Calculated properties

We ran r2SCAN on Nd5Ga2 (space group C2/c) (remark: 4f moments left out) and found that its net magnetic moment μ is 0.42 μB/atom.

Measurements on GaAs (F-43m) find a cohesive energy of 146 kcal/mol. Measurements on GaAs (cubic, F-43m) find a density of 5.32 g/cm³ (298 K). When wurtzite GaAs (space group P63mc) is calculated with r2SCAN, the theoretical density is 5.28 g/cm^3, the energy above the convex hull of competing phases is 11 meV/atom and the cohesive energy is 3.30 eV per atom.

We ran r2SCAN on HfW2O8 (space group C2/c) and found that its electron density-of-states effective mass is 4.60 mₑ, its hole density-of-states effective mass is 6.08 mₑ, its closest approach in energy of the next band to the lowest conduction band in the vicinity of the CBM is 0.00 eV, its minimum directional electron effective mass is 1.96 mₑ, its electron effective mass in the heaviest direction is 4.61 mₑ and its magnitude of the exchange splitting of the conduction band edge is 0.00 eV.

We ran r2SCAN on the TaMn2Pd9(1 1 3) surface (space group P4/mmm) and found that its surface energy is 1.67 J/m^2.

We ran r2SCAN on the Zr4Zn2O(2 0 -3) surface (space group C2/m) and found that its vacuum work function is 3.60 eV.

We ran r2SCAN on LuAsO4 (space group I41/amd) and found that its theoretical density is 6.86 g/cm^3, its energy above the convex hull of competing phases is -210 meV/atom and its cohesive energy is 5.63 eV per atom.

When CaZn7O8 (space group P3m1) is calculated with r2SCAN (remark: without LO-TO splitting), the ω_max(Γ) is 558 cm⁻¹.

When ordered Cd0.5Zn0.5SnAs2 (space group I-4) (temperature: 300) is calculated with HSE06 (remark: k-mesh untested), the κ_ph at 300 K along the most thermally conductive direction, from the BTE at the HSE06 level is 11.28 W/m-K, the directionally averaged lattice thermal conductivity κ_L of the isotopically pure crystal at 300 K from the HSE06 phonon BTE is 11.28 W/m-K, the κ_lat (a axis, 300 K, HSE06 BTE) is 11.01 W/m-K, the κ_L along b at 300 K (BTE, HSE06) is 11.01 W/m-K and the lattice thermal cond. κ_latt ∥ c (T = 300 K, HSE06, Boltzmann eq.) is 11.28 W/m-K.

We ran r²SCAN, from the optical spectrum on Pd4Zn9 (space group I-42m) and found that its ω_p,intra is 4.69 eV.

When BaGe2O5 (space group Cmce) (temperature: 300, mass of: Ba, mass: 87.6) is calculated with Boltzmann equation in r²SCAN, with Ba's mass set to 87.6, the off-diagonal share of the phonon thermal conductivity at 300 K from r2SCAN Boltzmann transport with one atomic species assigned a different mass is 7.24 %, the four-phonon contribution to the total scattering rate of heat-carrying phonons at 300 K with one element's mass modified (BTE, r2SCAN) is 5.0 %, the phonon MFP at 50% κ_L accumulation at 300 K from the r2SCAN BTE with the atomic mass of one element modified is 31.1 nm, the κ_L along a at 300 K (BTE, r2SCAN, one element's mass modified) is 7.11 W/m-K, the r2SCAN lattice thermal conductivity κ_lat in the b direction at 300 K from the Boltzmann transport equation with one element's mass altered is 5.81 W/m-K and the r²SCAN Boltzmann transport lattice thermal conductivity κ_lat along c at 300 K with an artificial mass for one element is 2.68 W/m-K.

We ran r2SCAN on V3Rh2 (space group I4/mmm) and found that its theoretical density is 8.82 g/cm^3, its energy above the convex hull of competing phases is 110 meV/atom, its cohesive energy is 5.28 eV per atom and its density of states at the Fermi level is 1.11 per eV per atom.

When Ba3B2S6 (space group C2/c) is calculated with HSE06, the theoretical direct band gap is 3.13 eV and the bandgap calculated with spin–orbit coupling (SOC) is 3.12 eV.

When Fe4CoGe (space group P4/mmm) is calculated with PBEsol, the maximum magnetic moment on an individual atom is 2.69 μB, the saturation magnetisation μ_0M_s is 0.00 T, the magnitude of the spin polarisation P at the Fermi energy is 0.00 % and the energy change from FM to the most stable non-FM ordering is -9 meV per magnetic atom.

When Mg2HgS3 (space group Cmc21) is calculated with r2SCAN, the bulk modulus is 59 GPa.

When Ti2ZnN (space group Cmcm) is calculated with r2SCAN, the theoretical density is 5.78 g/cm^3, the energy above the convex hull of competing phases is -8 meV/atom, the cohesive energy is 5.08 eV per atom and the density of states at the Fermi level is 0.52 per eV per atom.

As measured, Sb2AsS2 (C2/m) has a density of 5.21 g/cm³ (paakkonenite). When Sb2AsS2 (space group C2/m) is calculated with HSE06+D3, the theoretical direct band gap is 0.58 eV, the theoretical density is 5.65 g/cm^3 and the energy above the convex hull of competing phases is -11 meV/atom.

When CuMg2InS4 (space group I-42m) is calculated with r²SCAN+rVV10, the bulk modulus is 68 GPa.

We ran an independent-particle absorption spectrum (r²SCAN, shifted to HSE06's gap) on ordered Sr0.5Ca0.5CdO2 (space group R-3m) and found that its theoretical optical absorption edge minus bandgap is 0.47 eV, its birefringence value (Δn) at λ = 589 nm is 0.035 and its refractive index at a wavelength of 589 nm is 2.06.

As measured, CuGaS2 (I-42d) has a thermal conductivity of 9.3 W/(m K) (295 K). When chalcopyrite CuGaS2 (space group I-42d) is calculated with Boltzmann equation in r²SCAN, the κ_L,max/κ_L,min at 300 K (r2SCAN, BTE) is 1.14, the lowest directional κ_L at 300 K (r2SCAN, phonon BTE) is 10.58 W/m-K, the mean relative phonon linewidth at 300 K (r2SCAN) is 2.8 % and the average lattice thermal conductivity at 300 K from the Boltzmann transport equation with r2SCAN is 11.07 W/m-K.

We ran phonons at Γ and the response to a field (r²SCAN) on MgSnAsP (space group I212121) and found that its total (electronic + ionic) dielectric constant passed to AMSET is 11.4 and its effective PO phonon energy ħω_PO is 37 meV.

When Ca3YTi4O12 (space group Im-3m) is calculated with r²SCAN+rVV10, the a-axis plasma frequency is 2.59 eV, the plasma frequency along the b axis is 2.59 eV, the ω_p,c is 2.59 eV and the maximum plasma frequency over all directions is 2.59 eV.

We ran r²SCAN+rVV10, from the optical spectrum on Hf3SiC (space group Cmcm) and found that its ω_p,intra is 4.10 eV.

We ran r²SCAN+rVV10 on NdNi2Si2 (space group I4/mmm) and found that its theoretical density is 6.82 g/cm^3, its energy above the convex hull of competing phases is -52 meV/atom and its density of states at the Fermi level is 0.61 per eV per atom.

We ran r2SCAN on Ge3Te4 (space group Fd-3m) and found that its volume is 30.8 Å³ per atom.

When Cs4Fe2O5 (space group C2/c) is calculated with r²SCAN+U+rVV10, the E_f is -1.68 eV per atom.

When Sr3In (space group P63/m) is calculated with PBEsol, the shear modulus G is 9 GPa and the elastic modulus is 23 GPa.

We ran r2SCAN on the (001) surface of Ni4SnGe3 (space group Imm2) (no spin) and found that its surface energy is 1.28 J/m^2.

We ran r²SCAN with the gap of VASP's G0W0@r²SCAN, with independent particles on AgSnF6 (space group P-1) (gap: G0W0, wavelength: 365, period: 100, width: 30, height: 150) and found that its film refractive index at 365 nm is 1.62 and its 365 nm k value of the film is 0.00.

When the Mg3Ag(20-21) surface (space group P6_3/mmc) is calculated with r2SCAN, the surface energy is 0.83 J/m^2.

When galena (PbS) (space group Fm-3m) is calculated with r²SCAN's bands fitted to HSE06's (with spin-orbit coupling), the band gap used in the calculation (HSE06 with spin-orbit coupling) is 0.36 eV.

When the TiV2O4(2 1 0) surface (space group Fd-3m) is calculated with r²SCAN+rVV10, the surface energy is 1.95 J/m^2.

When TcCuAl2 (space group Fm-3m) is calculated with r2SCAN, the volume is 13.3 Å³ per atom.